C13H9F2NO (P-1) | r2SCAN+rVV10 | atomic volume 9.1 A^3/atom
K2Cu3ZnF12 (R-3m) | r2SCAN meta-GGA | atomic volume 14.3 A^3/atom
Ti6CrSn2 (P-62m) | r2SCAN meta-GGA | atomic volume 18.0 A^3/atom
RbK2MgBr5 (Immm) | r2SCAN+rVV10 | atomic volume 33.5 A^3/atom
AgZnCoF6 (Cc) | r2SCAN+U | atomic volume 13.4 A^3/atom
Ga2SnBi (P21/m) | r2SCAN+rVV10 | atomic volume 24.9 A^3/atom
In4Bi (P-3m1) | r2SCAN+rVV10 | atomic volume 27.2 A^3/atom
La2PtAu2 (C2/m) | r2SCAN meta-GGA | atomic volume 25.3 A^3/atom
C13H16N4PtS4 (P-1) | r2SCAN+rVV10 | atomic volume 11.0 A^3/atom
Cs2Ca2P6O18·2H2O (P21/c) | r2SCAN meta-GGA | atomic volume 14.5 A^3/atom
PaInGe2 (P4/mmm) | r2SCAN meta-GGA | atomic volume 21.0 A^3/atom
V2Fe3 (I4/mmm) | r2SCAN meta-GGA | atomic volume 12.4 A^3/atom
Ba3Au2Bi4 (C2/m) | r2SCAN+rVV10 | atomic volume 34.7 A^3/atom
ScTi4Se8 (C2) | r2SCAN meta-GGA | atomic volume 22.2 A^3/atom
LiMn2SbO6 (R3) | r2SCAN+U | atomic volume 10.8 A^3/atom
Ca7TiN6 (Ibam) | r2SCAN meta-GGA | atomic volume 16.4 A^3/atom
TiNbGa6 (P4/mmm) | r2SCAN meta-GGA | atomic volume 15.6 A^3/atom
Ca2GaN (P21/m) | r2SCAN meta-GGA | atomic volume 22.0 A^3/atom
C14H14Cl2CuN2O (P21) | r2SCAN+rVV10 | atomic volume 10.2 A^3/atom
CsNpF6 (R-3) | r2SCAN+U | atomic volume 19.2 A^3/atom
Ba2Cr7O14 (R-3m) | r2SCAN+U | atomic volume 11.6 A^3/atom; vs experiment: volume 11.13 Å³/atom (diffraction)
Ba2Mn(OH)6 (P21/c) | r2SCAN+U | atomic volume 11.0 A^3/atom; vs experiment: volume 11.10 Å³/atom (298 K, diffraction)
RbNaAg2Se2 (P-3m1) | r2SCAN+rVV10 | atomic volume 24.8 A^3/atom
Zr10C9 (C2/c) | r2SCAN meta-GGA | atomic volume 13.8 A^3/atom